Simulation summary

Calculations on Ba2SrAs2 in No. 164 with hybrid DFT (HSE06) yield a calculated smallest valence-to-conduction band gap at the same k-point of 1.213 eV. Experimentally, Sc2Se3 (Fddd) has a band gap of 2.13 eV. With r2SCAN+rVV10, we obtain for scandium(III) selenide (Sc2Se3) in No. 62 a calculated smallest valence-to-conduction band gap at the same k-point of 0.436 eV. With DD-RSH-CAM, we obtain for Cs2ScAlTe4 in No. 5 a calculated smallest valence-to-conduction band gap at the same k-point of 3.700 eV. Calculations on YWN3 in Pmc21 with DFT (PBEsol) yield a calculated smallest valence-to-conduction band gap at the same k-point of 1.870 eV. Calculations on La2Y2O4TeSe in No. 38 (+2% biaxial strain in the (001) plane, other dimensions held) with hybrid DFT (HSE06) yield a calculated smallest valence-to-conduction band gap at the same k-point of 2.876 eV. Calculations on MgTiIrAl in F-43m with hybrid DFT (HSE06) yield a calculated smallest valence-to-conduction band gap at the same k-point of 1.852 eV. With PBE0, we obtain for Sr3Mg2Cu2As4 in No. 164 a calculated smallest valence-to-conduction band gap at the same k-point of 1.941 eV. Calculations on ordered Sc0.5In0.25Al0.25N in No. 12 (-1.6% uniaxial strain along [100]) with optB88-vdW yield a calculated smallest valence-to-conduction band gap at the same k-point of 1.944 eV. Calculations on ordered MgS0.8Se0.2 in No. 160 with mTASK yield a calculated smallest valence-to-conduction band gap at the same k-point of 5.931 eV. Calculations on HgPbZn3S3Te2 in Cm with r2SCANh yield a calculated smallest valence-to-conduction band gap at the same k-point of 1.824 eV. Calculations on TeSnO4 in P213 with DFT (PBEsol) yield a calculated smallest valence-to-conduction band gap at the same k-point of 1.765 eV. Calculations on Cu2CdSnS2Te2 in No. 42 with hybrid DFT (HSE06) yield a calculated smallest valence-to-conduction band gap at the same k-point of 0.535 eV. In the lab, BaS3 (P-421m) shows an optical gap of 2.6 eV (give or take 0.1, at room temperature, from a Tauc plot of transmittance, on a polycrystalline film). Calculations on barium trisulfide (BaS3) in No. 41 (+1.2% uniaxial strain along [010]) with DD-PBE0+SOC yield a calculated smallest valence-to-conduction band gap at the same k-point of 2.653 eV. Calculations on ordered Ca2Se0.5S2.5 in No. 8 (on the lattice of Ba4SeS5) with OFR2 (remark: doubtful: a control may not isolate what it is meant to, or may not be quite as described) yield a calculated smallest valence-to-conduction band gap at the same k-point of 1.962 eV. Calculations on ordered In0.5Ga0.5P0.5As0.5 in No. 156 with DFT (r2SCAN) yield a calculated smallest valence-to-conduction band gap at the same k-point of 0.705 eV. Calculations on RbLi2BiBr3Cl3 in No. 1 (+0.5% biaxial strain in the (100) plane) with evGW0@r2SCAN yield a calculated smallest valence-to-conduction band gap at the same k-point of 6.061 eV.